crystal	space group	system	theory	remark	result	measured
Hg₂Cd₃S₄Se	Cm, no. 8	neutral antisite Se on the S sublattice (site 3 of 4), 30-atom supercell, referenced to the pure elements	DFT (PBE)	-	defect formation energy -0.04 eV	-
BiBa3N	P63/mmc	-	DFT (PBEsol)	doubtful	calculated bandgap 0.73 eV	-
NbTaC₂	R3̄m, no. 166	-	r2SCAN meta-GGA	-	unit cell dimension a 3.163 Å; lattice parameter c 15.52 Å	-
calcium pyrotantalate	Fd3̄m, no. 227	-	SCAN	doubtful: it includes the strain energy of another functional's geometry	E_form -3.34 eV atom⁻¹	-
(001) manganese(II) selenide surface	Fm3̄m, no. 225	film thickness 5.2 Å	DFT (PBE)	not the ground state	E_vac − E_F 4.38 eV	-
NaCrSe2	R-3m	(11-20) surface, 7.4 Å film	DFT (PBEsol)	-	surface formation energy 0.74 J/m2	-
Fe2CoNi	P4/mmm	(110) surface, 8.2 Å film	DFT (PBE)	-	net magnetic moment μ 2.00 μ_B/atom	-
TaSi2	-	(001) film, about 8 Å thick	DFT (PBE)	doubtful	density of states at the Fermi energy 0.397 states/eV per atom	-
(112̄0) TaHfN₂ surface	P6̄m2, no. 187	film thickness 4.5 Å	DFT-LDA	-	average nearest-neighbor distance ⟨d_NN⟩ 2.027 Å; height difference between the highest and lowest nuclei in the film 2.925 Å; closest atom–atom distance 1.969 Å	-
ZrSSe	P-3m1	sheet, 3 layers	PBE+D3(BJ)	-	cleaving energy 0.44 J/m2	-
Y₂CO	R3̄m, no. 166	Cl substitutional on O, 1/7 substitution	DFT-LDA	doubtful: the average over energy may be far from the value at the Fermi level itself, and can even change the other way	N(E) within ~0.4 eV of E_F 0.116 states/eV per atom	-
Bi₄Sb₂Te₉	C2/m, no. 12	nanosheet, 2 monolayers	r2SCAN+D3(BJ)	-	ionisation energy 5.11 eV	-
sillimanite (Al₂SiO₅)	Pnma, no. 62	-	r2SCAN meta-GGA	-	E_form -3.26 eV atom⁻¹	formation enthalpy -2590 kJ/mol (298.15 K, solution calorimetry and heat capacities)
cubic Laves phase Al₂Eu	-	-	DFT (PBEsol)	-	unit cell dimension a 7.949 Å	a = 8.125 Å (powder)
PbSb2O6-type CaSb2O6	P-31m	(11-20) surface, 7.9 Å film	DFT (PBE)	-	E_vac − E_CBM 5.38 eV	-
(110) L10 iron platinum surface	-	film thickness 9.5 Å	PET-OMat-S (machine-learned potential)	-	surface formation energy 2.22 J/m2	-
MoWSe₂Te₂	P3m1, no. 156	neutral W vacancy (site 1 of 2), 36-atom supercell, referenced to the pure elements	SevenNet-0 (machine-learned potential)	doubtful: it includes the strain energy of another functional's geometry	defect formation energy 1.47 eV	-
BiSbS3	-	neutral Sb-on-S antisite (next to 1 Bi and 2 Sb) in a sheet, 20-atom cell	AM05	doubtful	E_vac − E_F 5.87 eV	-
(112̄0) AlInMgO₄ surface	R3m, no. 160	film thickness 4.9 Å	DFT (PBEsol)	-	average nearest-neighbor distance ⟨d_NN⟩ 1.901 Å; height difference between the highest and lowest nuclei in the film 3.494 Å; closest atom–atom distance 1.781 Å	-
(101̄0) Zr₂HfN₃ surface	P3̄m1, no. 164	film thickness 11.1 Å	r2SCAN+rVV10	doubtful: it includes the strain energy of another functional's geometry	surface formation energy 2.87 J/m2	-
Ge₂SeS₃	P1, no. 1	-	DFT (PBEsol)	-	E_form -0.32 eV atom⁻¹	-
CuCoSi₄	R3̄m, no. 166	-	DFT (PBE)	doubtful: it includes the strain energy of another functional's geometry	E_form -0.15 eV atom⁻¹	-
Ag	-	(0001) film, about 10 Å thick, with Au for the outermost Ag	r2SCAN meta-GGA	doubtful	N(E) within ~0.2 eV of E_F 0.265 states/eV per atom	-
(010) aluminium selenide surface	Cc, no. 9	film thickness 6.7 Å	PBEsol+D3	-	ionisation energy 5.88 eV	-
K2PdC2	P-3m1	-	WC	-	calculated direct gap E_g,dir 1.387 eV	smallest direct gap 2.55 eV (powder, diffuse reflectance)
K2Sn2O3	I213	neutral O vacancy, 28-atom cell	DFT (PBEsol)	-	average nearest-neighbor outward relaxation at the defect site -0.284 Å; maximum change in position of a host atom 0.289 Å	-
1T-hafnium diselenide	-	nanosheet, 4 monolayers	HSE06@PBE	-	ionisation energy 5.86 eV	-
(0001) corundum-type titanium sesquioxide surface	-	film thickness 9.3 Å	DFT-LDA	-	E_vac − E_F 2.76 eV	Ti2O3 (R-3c): work function 3.9 eV (single crystal, (10-12) face, UHV cleaved)
Ga₄In₂P₃As₃	Cm, no. 8	-	DFT (PBE)	-	bulk modulus B_0 63 GPa	-
Sb₂STe₂	P1, no. 1	neutral antisite Sb on the S sublattice (site 1 of 3), 30-atom supercell	PBE+D3(BJ)	-	average nearest-neighbor outward relaxation at the defect site -0.045 Å; maximum change in position of a host atom 0.243 Å	-
Al2MnCu	P4/mmm	(110) surface, 8.0 Å film	DFT (PBEsol)	-	E_vac − E_F 4.65 eV	-
(100) WTa surface	Cmmm, no. 65	film thickness 8.1 Å	DFT (PBE)	-	surface formation energy 3.36 J/m2	-